First-principles data

- RhPd2 (C2/m), -2.25% [100] uniaxial strain: PBE density of states within about 0.2 eV of the Fermi level 1.938 states/eV per atom, energy relative to the unstrained cell 4.565 meV/atom, uniaxial stress, positive in tension -4.720 GPa
- Ga4TeSeS2, two-dimensional crystal, biaxial in-plane strain ε = +4%: PBEsol (remark: doubtful) ionization potential 6.01 eV
- Hf3ZrS3Se5 (P3m1): MACE-MPA-0+D3(BJ) (machine-learned potential) volume 23.1 Å³ per atom
- CrPdOSe (Pm), +1.6% strain along [001], no Poisson relaxation: LDA net moment 0.00 μB per atom
- CoCu3 (Cmmm), +2% [100] uniaxial strain: PBEsol calculated band gap 0.00 eV
- Mg2ZnHgSTe3 (Pmm2), -0.5% biaxial strain in the (001) plane: HSE06@PBE calculated band gap 1.32 eV
- Y2O2Se (I4/mmm), at 3 GPa: PBEsol volume 16.6 Å³ per atom
- HfTiS2Se2, two-dimensional crystal, +1.5% uniaxial strain along the shortest lattice vector: r²SCAN energy relative to the unstrained cell 1.863 meV/atom, uniaxial stress, positive in tension 1.136 N/m
- PtPdNi2Si4 (Pm), -3.6% biaxial strain in (010), no Poisson relaxation: r²SCAN density of states within about 0.2 eV of the Fermi level 0.281 states/eV per atom
- HfZr4CN4 (R-3m), +4.5% uniaxial strain along [0001]: LDA volume 12.0 Å³ per atom
- NbTaW2Mo4 (R-3m): PBE+SOC calculated band gap 0.00 eV
- Pb6SnSe7 (I4/mmm), +2% uniaxial strain along [001]: PBE volume 30.2 Å³ per atom
- SmOCl (P4/nmm), -0.8% equibiaxial strain in (110): PBEsol volume 17.0 Å³ per atom [experimental value: unstrained SmOCl (P4/nmm): volume 17.76 Å³/atom (diffraction)]
- Ga2Se2Te, sheet: PBEsol density of states within about 0.2 eV of the Fermi level 0.278 states/eV per atom
- PdAu2Ag2Sb (P-4m2), shear strain of +1.5% between the [110] and [001] directions: CHGNet 0.3.0 (machine-learned potential) energy relative to the unstrained cell 0.158 meV/atom, shear stress 0.165 GPa
- WVC2 (Pmm2): PET-MAD-S 1.6 (machine-learned potential) shear modulus (Hill average) 227.7 GPa, Young's modulus (Hill average) 535.6 GPa
- cubic perovskite BaRuO3, lattice fixed to that of BaFeO3: RPBE spin polarisation near the Fermi level -2.10 %
- EuAl2Si2 (P-3m1): r²SCAN+rVV10 (remark: doubtful: it includes the strain energy of another functional's geometry) energy of formation -0.42 eV per atom
- AgCuIn4 (I422), +1% [001] uniaxial strain: PET-MAD-S 1.6 (machine-learned potential) (remark: without LO-TO splitting) top optical phonon 167 cm⁻¹
- ScN (F-43m), lattice fixed to that of GaN: r²SCAN (remark: without LO-TO splitting) top optical phonon 710 cm⁻¹ [experimental value: ScN (Fm-3m): highest zone-centre phonon 340.7 cm⁻¹ (film, spectroscopic ellipsometry)]
- GeBi2In2Te7 (P-3m1): rVV10 bulk modulus 34 GPa
- NbWO4 (Cmmm): PBEsol density of states within about 0.2 eV of the Fermi level 0.483 states/eV per atom
- ordered GaP0.5As0.5 (Cm), +1.5% [100] uniaxial strain: PBEsol longest distance from P to its first shell of neighbours 2.400 Å, mean transverse strain -0.353 %
- rhombohedral Sb: PBEsol (remark: without LO-TO splitting) top optical phonon 137 cm⁻¹ [experimental value: highest zone-centre phonon 149.8 cm⁻¹ (A7 (Sb-I), 300 K, Raman spectroscopy)]
- ordered Sn0.625Si0.375 (P-43m): PBE shear modulus (Hill average) 29.63 GPa, Young's modulus (Hill average) 73.79 GPa, elastic constant C11 77.88 GPa, elastic constant C12 33.49 GPa, elastic constant C44 35.95 GPa, Poisson's ratio (Hill average) 0.245
- ZrCo6Ge6 (P6/mmm), +3% equibiaxial strain in (0001): PET-MAD-S 1.6 (machine-learned potential) energy relative to the unstrained cell 22.12 meV/atom, mean in-plane stress, positive in tension 8.634 GPa
- Sr2MnFeO6 (P4/mmm): r²SCAN+rVV10 (remark: doubtful: it includes the strain energy of another functional's geometry) energy of formation -2.51 eV per atom
- Mg2CuGeO4 (Cm), +0.75% [001] uniaxial strain: rev-vdW-DF2 volume 10.5 Å³ per atom
- In3Ga4AlSe8 (P3m1), -1% uniaxial strain along [1-100]: PBE+D3(BJ) hole mass (harmonic mean over directions) 0.217 m_e, energy relative to the unstrained cell 0.632 meV/atom, uniaxial stress, positive in tension -0.725 GPa
- Fe5Co2PdNi2 (P4/mmm): PBEsol density 8.997 g/cm³, mean distance to the nearest neighbour 2.442 Å, lattice constant a 2.928 Å, lattice constant c 13.37 Å, mean distance from the Pd site to its 14 nearest neighbours 2.730 Å
- MgZnO2 (P4/mmm), +3% biaxial strain in the (001) plane, other dimensions held: PBE0@PBE calculated band gap 3.76 eV [experimental value: Mg0.5Zn0.5O (alloy): band gap 4.5 eV (film, metastable solid solution)]
- ordered Hf0.5Zr0.5N (P4/mmm), -3% biaxial strain in (001), no Poisson relaxation: PBEsol lowest optical phonon at the zone centre (negative if imaginary) 186.6 cm⁻¹